According to PET-OMat-S (machine-learned potential), BiMnO3 [No. 146] (remark: not the ground state; without LO-TO splitting) has a maximum zone-center phonon frequency (no LO-TO splitting) of 494 cm^-1. When BiMnO3 (C2/c) is measured, the highest zone-centre phonon is 637 cm⁻¹ (at 300 K, by Raman spectroscopy, on a single crystal).

At the PBE level, B3 ZnO (biaxial ε∥ = -1%, (111) plane) (remark: without LO-TO splitting) shows a maximum zone-center phonon frequency (no LO-TO splitting) of 372 cm^-1. Experimentally, unstrained ZnO (P63mc) has a highest zone-centre phonon of 551.7 cm⁻¹ (single crystal, 10 K, inelastic neutron scattering).

At the PBE+D3(BJ) level, InTe [No. 160] (remark: without LO-TO splitting) shows a maximum zone-center phonon frequency (no LO-TO splitting) of 201 cm^-1.

According to PET-OMat-S (machine-learned potential), RhAgCu2 [Pmm2] (remark: without LO-TO splitting) has a maximum zone-center phonon frequency (no LO-TO splitting) of 230 cm^-1.

At the LDA level, GaAlNP [No. 156] (+2.4% strain along the [11-20] axis, no transverse cell relaxation) (remark: without LO-TO splitting) shows a maximum zone-center phonon frequency (no LO-TO splitting) of 661 cm^-1.

According to SevenNet-l3i5 (machine-learned potential), HfSiC2 [No. 156] (remark: without LO-TO splitting) has a maximum zone-center phonon frequency (no LO-TO splitting) of 833 cm^-1.

According to GFN1-xTB (tight binding), fluorite-type CoSi2 (+1% [111] uniaxial strain) (remark: without LO-TO splitting) has a maximum zone-center phonon frequency (no LO-TO splitting) of 335 cm^-1.

At the GFN1-xTB (tight binding) level, SbB5N6 [R32] (remark: without LO-TO splitting) shows a maximum zone-center phonon frequency (no LO-TO splitting) of 1523 cm^-1.

At the PBE level, CuAl [P-6m2] (remark: without LO-TO splitting) shows a maximum zone-center phonon frequency (no LO-TO splitting) of 301 cm^-1.

At the PET-MAD-S 1.6 (machine-learned potential) level, ordered Ta0.5Nb0.5N [No. 187] (remark: without LO-TO splitting) shows a maximum zone-center phonon frequency (no LO-TO splitting) of 670 cm^-1.

According to MACE-MPA-0 (machine-learned potential), HfGeN2 [No. 129] (remark: without LO-TO splitting) has a maximum zone-center phonon frequency (no LO-TO splitting) of 524 cm^-1.

At the MACE-MPA-0 (machine-learned potential) level, C14 Laves phase BaMg2 (remark: without LO-TO splitting) shows a maximum zone-center phonon frequency (no LO-TO splitting) of 203 cm^-1.

According to MACE-MPA-0 (machine-learned potential), Mg5CuO6 [No. 10] (remark: without LO-TO splitting) has a maximum zone-center phonon frequency (no LO-TO splitting) of 567 cm^-1.

At the MACE-MPA-0+D3(BJ) (machine-learned potential) level, ordered Sn0.5Ge0.25Si0.25O2 [No. 82] (remark: without LO-TO splitting) shows a maximum zone-center phonon frequency (no LO-TO splitting) of 839 cm^-1.

At the PET-MAD-S 1.6 (machine-learned potential) level, LaB6 [No. 221] (at 2.5 GPa) (remark: without LO-TO splitting) shows a maximum zone-center phonon frequency (no LO-TO splitting) of 1072 cm^-1. As measured, LaB6 (Pm-3m) at ambient pressure has a highest zone-centre phonon of 1234 cm⁻¹ (powder, Raman scattering).

At the PET-OMAD-S+D3(BJ) (machine-learned potential) level, Bi2Te3 [No. 166] (biaxial ε∥ = +0.8%, (0001) plane) (remark: without LO-TO splitting) shows a maximum zone-center phonon frequency (no LO-TO splitting) of 136 cm^-1. Experimentally, unstrained Bi2Te3 (tetradymite, R-3m) has a highest zone-centre phonon of 134 cm⁻¹ (Raman spectroscopy).

At the PET-OMAD-S+D3(BJ) (machine-learned potential) level, BaAlSiH [No. 156] (biaxial ε∥ = +2%, (10-10) plane) (remark: without LO-TO splitting) shows a maximum zone-center phonon frequency (no LO-TO splitting) of 1224 cm^-1.

At the optB88-vdW level, GeS [No. 160] (remark: without LO-TO splitting) shows a maximum zone-center phonon frequency (no LO-TO splitting) of 220 cm^-1.

At the PET-OMat-S (machine-learned potential) level, Re6CdGeC2 [P4/mmm] (remark: without LO-TO splitting) shows a maximum zone-center phonon frequency (no LO-TO splitting) of 815 cm^-1.

According to PBE, Li9Ge4 [No. 194] (remark: without LO-TO splitting) has a maximum zone-center phonon frequency (no LO-TO splitting) of 420 cm^-1.

At the optB88-vdW level, marcasite-type OsSb2 (+2% [100] uniaxial strain) (remark: without LO-TO splitting) shows a maximum zone-center phonon frequency (no LO-TO splitting) of 215 cm^-1.

At the PET-OMat-S (machine-learned potential) level, ZnGeN2 [No. 156] (in the ZnSiN2 lattice) (remark: without LO-TO splitting) shows a maximum zone-center phonon frequency (no LO-TO splitting) of 823 cm^-1. Experimentally, unstrained ZnGeN2 (Pna21) has a highest zone-centre phonon of 785.9 cm⁻¹ (single crystal, polarized micro-Raman).

At the LDA level, ordered Sn0.125Si0.875 [No. 25] (remark: without LO-TO splitting) shows a maximum zone-center phonon frequency (no LO-TO splitting) of 507 cm^-1.

According to PET-OMAD-S (machine-learned potential), ordered MgSe0.4Te0.6 [No. 160] (remark: without LO-TO splitting) has a maximum zone-center phonon frequency (no LO-TO splitting) of 307 cm^-1.